Computed values

| formula | space group | case | functional | result | measured |
|---|---|---|---|---|---|
| YCo6Ge6 | P6/mmm | on the lattice of ScCo6Ge6 | PBE | D(E) averaged from about 0.4 eV below to about 0.4 eV above E_F 0.697 states/eV per atom | - |
| ReMo3S4Te4 | P3m1 | - | rVV10 | D(E) averaged from about 0.4 eV below to about 0.4 eV above E_F 0.282 states/eV per atom | - |
| Mn3PtO | P-4m2 | - | r2SCAN | D(E) averaged from about 0.4 eV below to about 0.4 eV above E_F 0.376 states/eV per atom; highest spin magnetic moment among all atomic sites 4.102 μ_B | - |
| Ni7Al2Pb2 | P-6m2 | - | AM05 | D(E) averaged from about 0.4 eV below to about 0.4 eV above E_F 0.599 states/eV per atom | - |
| Mn2IrCu | Pmmm | -1.2% uniaxial strain along [100] | PBE | D(E) averaged from about 0.4 eV below to about 0.4 eV above E_F 0.712 states/eV per atom; highest spin magnetic moment among all atomic sites 2.957 μ_B; strain energy E_s 1.631 meV per atom; longitudinal stress in uniaxial tension (+) or compression (−) -3.049 GPa | - |
| ZrTaW4N6 | P3m1 | +1% biaxial strain in the (0001) plane | PBE | D(E) averaged from about 0.4 eV below to about 0.4 eV above E_F 0.436 states/eV per atom | - |
| Lu2ScIn9 | P-3m1 | -2.4% biaxial strain in the (11-20) plane | PBE | D(E) averaged from about 0.4 eV below to about 0.4 eV above E_F 0.437 states/eV per atom; mean in-plane stress σ_∥ (positive = tensile) -2.182 GPa | - |
| brunogeierite (GeFe2O4) | - | - | r2SCAN | D(E) averaged from about 0.4 eV below to about 0.4 eV above E_F 0.345 states/eV per atom; spin polarization P close to the Fermi level -97.17 %; highest spin magnetic moment among all atomic sites 3.469 μ_B | ordered moment 4.05 μB (for Fe, the largest amplitude of a modulated moment, at 1.8 K, by neutron diffraction, on a powder) |